Calculated properties

compound  space group  experiment  theory  compression modulus [GPa]
3C-SiC  F-43m  bulk modulus = 228 GPa (zinc-blende (B3, 3C), powder, 300 K, in situ synchrotron XRD)  DFT-PBEsol  221
AuIn2  Fm-3m  -  PET-OMAD-S (machine-learned potential)  68
TiWIrAl  F-43m  -  DFT-r2SCAN  224
face-centered cubic platinum  -  bulk modulus = 280 GPa (polycrystal, annealed, commercial purity)  DFT-PBE  250